NaGaH4 (C2221) by r²SCAN → bulk elastic modulus 13 GPa
CaB2O4 (Pbcn) by G0W0 with the Bethe-Salpeter equation (from r2SCAN) (remark: estimated for the indirect exciton, with the direct one at 7.64 eV) → calculated optical band gap (G0W0-BSE) 7.47 eV
zinc tantalate (P21/c, monoclinic), spin-unpolarized by r²SCAN → V/N 11.4 Å^3/atom; vs measured: ZnTa2O6 (Pbcn): volume 11.32 Å³/atom (diffraction)
Cs2PtIrO6 (P-3m1, trigonal) by r²SCAN → magnetic moment 0.00 μB/atom
Rb3Cu8Se6 (C2/m, monoclinic) by r²SCAN → V/N 21.2 Å^3/atom; vs measured: volume 21.53 Å³/atom (diffraction)
MgMnSbF7 (P1, triclinic) by r2SCAN+rVV10 → density 4.33 g/cc, cohesion energy 4.43 eV atom⁻¹
ThPtGe (P-62m) by r²SCAN → V/N 21.6 Å^3/atom
ScTi2Nb (Fm-3m, cubic) by PBE → density 5.17 g/cc, decomposition energy (negative if stable) 136 meV/atom, cohesion energy 5.28 eV atom⁻¹, density of states at the Fermi level 1.80 per eV per atom
SnO(OH)2 (P1) by r2SCAN+rVV10 → ΔE_f -1.42 eV atom⁻¹
KNbS3 (Cmcm, orthorhombic) by HSEsol → magnetic moment 0.00 μB/atom
Bi3Al2Te3I2Br7 (Cm) by r2SCAN+D4 → V/N 37.3 Å^3/atom
zinc phosphorus trisulfide (R-3, rhombohedral) by r²SCAN → V/N 20.8 Å^3/atom
Li2MnCl4 (Imma, orthorhombic) by r2SCAN+U → magnetic moment 0.00 μB/atom
half-Heusler HfRhSb (F-43m, cubic) by r2SCAN with spin-orbit coupling → split-off energy Δ_0 at the VBM in r²SCAN 0.054 eV, r2SCAN spin splitting at the valence band maximum 15 meV, conduction-band-edge spin splitting calculated with r²SCAN 3 meV, r2SCAN Rashba coefficient α_R at the CBM 0.11 eV Å, fraction of the CBM spin texture along a single axis (r2SCAN) 50 %
NaAu3Ga (Pmn21, orthorhombic), spin-unpolarized by r²SCAN → calculated electronic band gap 0.00 eV
BaMn2Bi2 (Pnma, orthorhombic) by r2SCAN+rVV10 → maximum on-site magnetic moment 4.26 μB, magnetization 0.00 T, FM stabilisation energy against the most favourable competing order -196 meV per magnetic atom; vs measured: BaMn2Bi2 (ThCr2Si2-type, I4/mmm): ordered moment 3.83 μB (single crystal, for Mn, 4 K, single-crystal neutron diffraction)
NiCrO3 (R-3, rhombohedral) by r2SCAN+U → V/N 9.5 Å^3/atom
CdAl3P3Se (P3m1) by r2SCAN+rVV10 → density 3.45 g/cc, decomposition energy (negative if stable) 38 meV/atom, cohesion energy 3.93 eV atom⁻¹
Na5Cu2Ni3O10 (C2/m, monoclinic) by r2SCAN+U → ΔE_f -1.28 eV atom⁻¹
K2RuBr6 (P21/c, monoclinic) by r²SCAN → maximum spin polarization of the current over all directions 0.0 %, largest altermagnetic band splitting 0.00 eV, average altermagnetic (AM) splitting of opposite-spin bands 0.000 eV, altermagnetic (AM) stabilisation energy ΔE = min(E_non-AM) − min(E_AM) -2.8 meV per magnetic atom
CaPtSn2O6 (Cmmm, orthorhombic) by HSE06 → decomposition energy (negative if stable) 0 meV/atom
Li5Lu3V2O10 (P-1, triclinic) by r2SCAN+U+rVV10 → calculated smallest direct gap 1.46 eV
δ-rubidium lead triiodide by r²SCAN → ΔE_f -1.17 eV atom⁻¹
Cs5AuSe2 (P4/nmm) by r2SCAN+rVV10 → density 4.63 g/cc, decomposition energy (negative if stable) 24 meV/atom, cohesion energy 2.68 eV atom⁻¹
CeNi5As3 (Cmcm, orthorhombic) by r²SCAN → V/N 14.6 Å^3/atom
FeCl3·2H2O (C2/m, monoclinic) by r2SCAN+rVV10 → calculated electronic band gap 1.40 eV
Pb2BrCl3 (Pmc21) by r2SCAN+rVV10 → ΔE_f -1.33 eV atom⁻¹
TmPt4In (F-43m, cubic) by r²SCAN (remark: 4f moments left out) → magnetic moment 0.00 μB/atom
caesium hydrogen selenate (P21/c, monoclinic) by r2SCAN+rVV10 → V/N 16.8 Å^3/atom
PbGeTeO6 (P312) by r2SCANh → ΔE_f -1.43 eV atom⁻¹
SbAs3Te6 (Pm, monoclinic) by r2SCAN+D3 → V/N 29.8 Å^3/atom
CoMnO2 (Fd-3m) by r2SCAN+U → maximum on-site magnetic moment 4.22 μB, magnetization 0.00 T